| formula | space group | system | method | result | experiment |
|---|---|---|---|---|---|
| trigonal ZrWC | P3m1 | - | r2SCAN | C$_{13}$ 132.9 GPa; C$_{33}$ 450.8 GPa; C$_{44}$ 96.90 GPa; Poisson's ratio (Voigt–Reuss–Hill average) 0.302; polycrystalline P-wave velocity 5.810 km s⁻¹; transverse elastic wave velocity in the polycrystal 3.092 km s⁻¹ | - |
| ScAlP2 | P3m1 | - | PBEsol | C$_{13}$ 60.79 GPa; C$_{33}$ 102.0 GPa; C$_{44}$ 8.39 GPa; Poisson's ratio (Voigt–Reuss–Hill average) 0.405; polycrystalline P-wave velocity 6.198 km s⁻¹; transverse elastic wave velocity in the polycrystal 2.480 km s⁻¹ | - |
| tetragonal Ta$_{2}$RuCu | I4/mmm | - | PBEsol | C$_{13}$ 192.5 GPa; C$_{33}$ 346.8 GPa; C$_{44}$ 111.4 GPa; Drude plasma energy ħω_p averaged over directions 5.722 eV; free-carrier plasma energy in the ab plane 5.817 eV; unscreened plasma frequency along c 5.527 eV | - |
| tetragonal CuIr | P4/mmm | - | PBEsol | C$_{13}$ 224.5 GPa; C$_{33}$ 268.0 GPa; C$_{44}$ 114.1 GPa; Poisson's ratio (Voigt–Reuss–Hill average) 0.357; polycrystalline P-wave velocity 4.738 km s⁻¹; transverse elastic wave velocity in the polycrystal 2.232 km s⁻¹ | - |
| tetragonal TaNb$_{2}$ | I4/mmm | - | PBEsol | C$_{13}$ 146.9 GPa; C$_{33}$ 281.1 GPa; C$_{44}$ 36.39 GPa; Drude plasma energy ħω_p averaged over directions 8.328 eV; free-carrier plasma energy in the ab plane 8.572 eV; unscreened plasma frequency along c 7.815 eV | - |
| trigonal Zr$_{2}$CP | P$\bar{3}$m1 | - | r2SCAN | C$_{13}$ 105.2 GPa; C$_{33}$ 304.6 GPa; C$_{44}$ 60.11 GPa; Drude plasma energy ħω_p averaged over directions 3.533 eV; free-carrier plasma energy in the ab plane 3.618 eV; unscreened plasma frequency along c 3.359 eV | - |
| tetragonal HfNbGe$_{2}$ | P4/mmm | - | PBEsol | C$_{13}$ 39.72 GPa; C$_{33}$ 337.9 GPa; C$_{44}$ 24.27 GPa; Drude plasma energy ħω_p averaged over directions 4.315 eV; free-carrier plasma energy in the ab plane 4.076 eV; unscreened plasma frequency along c 4.758 eV | - |
| hexagonal Os | P6$_{3}$/mmc | at 1.5 GPa | PBEsol | C$_{13}$ 241.2 GPa; C$_{33}$ 903.9 GPa; C$_{44}$ 279.3 GPa; Poisson's ratio (Voigt–Reuss–Hill average) 0.234; polycrystalline P-wave velocity 6.008 km s⁻¹; transverse elastic wave velocity in the polycrystal 3.542 km s⁻¹ | Os (P63/mmc) at ambient pressure: C13 217.8 GPa (single crystal, 300 K), C33 819.9 GPa (single crystal, 300 K), C44 259.2 GPa (single crystal, 300 K), longitudinal speed of sound 5750 m/s (polycrystal, 293 K); Os (hcp, P63/mmc) at ambient pressure: Poisson's ratio 0.25, transverse speed of sound 3340 m/s |